## O4Sn3Sr (Cm), constrained to the BaSn3O4 lattice
vdW-DF-cx results
computed band gap: 0.78 eV

## ordered Hf0.5Zr0.5N (P4/mmm), +1.6% (001) biaxial strain, out-of-plane dimension fixed
DFT (r2SCAN) results
computed band gap: 0.00 eV

## Al2B2N3Sb (P3m1)
PW91 results
computed band gap: 0.00 eV

## PtS2Se2Sn, sheet, uniaxial strain of +2% in the sheet plane, transverse to the shortest primitive vector, no Poisson relaxation
DFT-LDA results
computed band gap: 0.81 eV

## SiCN2H5BrCl2 (Pmm2), at 1.5 GPa
HSE06@PBE results
computed band gap: 1.56 eV

## Be2Li2SSi (P4mm)
RPBE results
computed band gap: 0.58 eV

## CoNiAl2 (Pmm2), +1% uniaxial strain along [001], other dimensions held
DFT (PBE) results
computed band gap: 0.00 eV

## ordered CoGe0.5Si0.5 (P2_1)
PBE0 results
remark: doubtful: the step to a band edge, which was taken from another method's bands, may not hold here
computed band gap: 0.69 eV

## CoCu3Ni2P3 (Amm2)
DFT (PBEsol) results
computed band gap: 0.00 eV

## HfN3TiZr (C2)
optB86b-vdW results
computed band gap: 0.00 eV

## TiGe2O6 (C222), at 7.5 GPa
DFT (PBE) results
computed band gap: 4.26 eV

## Al3As2P (Imm2), uniaxial [100] strain of +2%
DFT (PBE) results
computed band gap: 1.40 eV

## cinnabar-type mercury telluride
PBE+D3 results
computed band gap: 0.58 eV
experiment: HgTe (F-43m): band gap = 0.0 eV (300 K)

## Li2OsS6Ta (R3)
DFT (PBEsol) results
computed band gap: 0.00 eV

## In6P5Sb (Cm)
DFT (PBEsol) results
computed band gap: 0.00 eV
experiment: In6P5Sb (alloy, F-43m): band gap = 1.03 eV (film, 10 K, fit to optical absorption spectrum)

## ordered In0.5Ga0.5O (P6_3/mmc)
DFT (PBEsol) results
computed band gap: 0.00 eV